Simulation summary

Crystal & Symmetry & System & expt. & Theory & Remark & Result \\
\hline
trigonal ordered Mg$_{0.25}$Zn$_{0.75}$O & P3m1 & (0001)-plane biaxial strain: -3.6% & Mg0.25Zn0.75O (alloy, wurtzite, P63mc): band gap 3.8 eV (film, 300 K, optical absorption) & HSE06@PBE & - & computed E$_{gap}$ 2.8 eV \\
orthorhombic ordered GeZr$_{0.5}$Hf$_{0.5}$O$_3$ & Pmm2 & - & - & SevenNet-0 (machine-learned potential) & - & lowest ω$_{opt}$(Γ) (< 0 if imaginary) -263.1 cm-1 \\
MnCrS$_2$Br$_2$ & - & atomically thin sheet, same cell size and shape as CoCrS$_2$Br$_2$ & - & GGA-PBEsol & - & density of states within about 0.2 eV of the Fermi energy 0.574 states/eV per atom; spin polarization ratio near the Fermi energy -32.02 %; largest atomic spin magnetic moment 2.760 μB \\
AlB2N3 & Cm & at 4 GPa & - & mBJ & - & computed minimum direct band gap 4.322 eV \\
trigonal Al$_2$NP & P3m1 & shear strain of +2.25% between the [0001] and [1$\bar{1}$00] directions & - & GGA-PBEsol & - & strain energy E$_s$ 1.115 meV atom⁻¹; σ$_{shear}$ 1.057 GPa \\
rhombohedral AgSbSe$_2$ (silver antimony selenide) & R$\bar{3}$m & - & density 6.6 g/cm³ (rhombohedral) & GGA-PBEsol & - & mass per unit volume 7.073 g/cm^3; mean nearest-neighbor separation 2.813 Å; a-axis length 4.068 Å; unit-cell edge length c 19.04 Å; average distance from the Sb site to its 6 nearest neighbors 2.879 Å \\
cubic ZnO (zinc oxide) & F$\bar{4}$3m & - & ZnO (P63mc): longitudinal speed of sound 6.33 km/s, transverse speed of sound 2.84 km/s (Voigt-Reuss-Hill average of measured elastic constants); ZnO (zincite, P63mc): Debye temperature 410 K (polycrystal, 298 K, from elastic constants, 99% dense) & PET-MAD-S 1.6+D3(BJ) (machine-learned potential) & - & longitudinal sound velocity v$_l$ (polycrystalline) 5.893 km s⁻¹; polycrystalline transverse sound velocity 2.573 km s⁻¹; elastic Debye temperature θ$_D$ 381.4 K \\
orthorhombic EuMgSi & Pnma & - & - & PBE+U & - & heat of formation -0.4 eV atom⁻¹ \\
rhombohedral Ga$_4$Ge & R$\bar{3}$m & - & - & MACE-MPA-0 (machine-learned potential) & - & lowest ω$_{opt}$(Γ) (< 0 if imaginary) -56.89 cm-1 \\
ReO3-type tungsten trioxide & - & - & WO3 (phase not stated): Debye temperature 380 K (1 to 55 K, calorimetric, heat capacity) & GGA-PBEsol & - & ν$_H$ 0.276; longitudinal sound velocity v$_l$ (polycrystalline) 7.806 km s⁻¹; polycrystalline transverse sound velocity 4.342 km s⁻¹; elastic Debye temperature θ$_D$ 600.1 K \\
cubic NbMo & Pm$\bar{3}$m & - & - & AM05 & doubtful: it includes the strain energy of another functional's geometry & E − E(P2/m) -58.63 meV atom⁻¹ \\
tetragonal perovskite lead titanate & - & under 8 GPa & - & GGA-PBEsol & - & reciprocal of the direction-averaged inverse hole effective mass 0.414 m₀ \\
monoclinic Rb$_3$CrSi$_2$O$_7$ & C2/c & - & - & PBE+U & - & volume per atom 18 Å³/atom \\
orthorhombic H$_2$Cd$_2$SiO$_5$ & Imm2 & same cell size and shape as H$_2$Zn$_2$SiO$_5$ & - & GGA-PBEsol & - & reciprocal of the direction-averaged inverse hole effective mass 2.133 m₀ \\
tetragonal ordered Rb$_{0.5}$Li$_{0.5}$CuBr$_3$ & I$\bar{4}$m2 & under 1.5 GPa & - & GGA-PBEsol & - & computed E$_{gap}$ 0.0 eV \\
trigonal Sn$_2$GePb & P3m1 & under uniaxial strain of -3% in the [0001] direction & - & GGA-PBEsol & - & volume per atom 32 Å³/atom \\
CuAsF4 & Cmmm & at 3 GPa & - & GGA-PBEsol & - & first-shell As bond distance (max.) 2.146 Å; (V − V$_0$)/V$_0$ -3.742 % \\
tetragonal ZrS$_2$ (zirconium disulfide) & I4$_1$/amd & - & - & HSE06@PBE & - & computed minimum direct band gap 1.875 eV \\
monoclinic In$_5$GaSb$_6$ & C2/m & shear strain of +2.4% between the [010] and [001] directions & - & GGA-PBE & doubtful & density of states within about 0.4 eV of the Fermi energy 0.552 states/eV per atom \\
InGaAl2N4 & P3m1 & -1% biaxial strain in the (11-20) plane & - & GGA-PBE & - & reciprocal of the direction-averaged inverse hole effective mass 0.757 m₀ \\
tetragonal SrAl$_2$HfO$_6$ & I$\bar{4}$2m & - & - & r²SCAN & - & volume per atom 10 Å³/atom \\
orthorhombic Ba$_2$PbBi$_2$ & Cmc2$_1$ & - & - & PET-OMat-S (machine-learned potential) & - & volume per atom 43 Å³/atom \\
ordered TiCl$_{1.5}$Br$_{1.5}$ & - & atomically thin sheet, biaxial strain ε$_∥$ = +1% & - & GGA-PBEsol & - & mean nearest-neighbor separation 2.438 Å; thickness between the outermost atoms 3.039 Å; shortest Ti–neighbor distance in the first coordination shell 2.367 Å; first-shell Ti bond distance (max.) 2.587 Å \\
tetragonal CdSn$_4$S$_5$ & I4/mmm & (001)-plane biaxial strain: -0.75% & - & vdW-DF-C09 & - & volume per atom 23 Å³/atom \\